Task: estimate the non-SCC DFTB (tight binding) result for beta-cristobalite SiO2 (space group I-42d) (+4.5% shear strain between [110] and [001]) (remark: without LO-TO splitting).
Answer: top optical phonon 1175 cm-1
In experiments on unstrained SiO2 (P42/mnm), the highest zone-centre phonon is 966.2 cm⁻¹ (Raman).

Task: estimate the DFT (r2SCAN) result for BaSr2ZrAl2O9 (space group P-3m1) (remark: without LO-TO splitting).
Answer: top optical phonon 775 cm-1

Q: What does MACE-MPA-0 (machine-learned potential) give for Mn2CoAl3 (space group P4/mmm) (remark: without LO-TO splitting)?
A: The top optical phonon is 317 cm-1.

Q: What does PET-MAD-S 1.6+D3(BJ) (machine-learned potential) give for Ca3SeC3 (space group Cmmm) ([010] axis strained uniaxially by +1.5%) (remark: without LO-TO splitting)?
A: The top optical phonon is 1672 cm-1.